1. orthorhombic SiO2 (silica) (P2_12_12_1), -1% equibiaxial strain in (001): Tersoff (force field) volume 15.1 Å³ per atom [experiment: unstrained SiO2 (P212121): volume 15.57 Å³/atom (diffraction)]
2. monoclinic Bi2MgO4 (C2/m), at 1.5 GPa: LAK mean electron effective mass 0.65 electron masses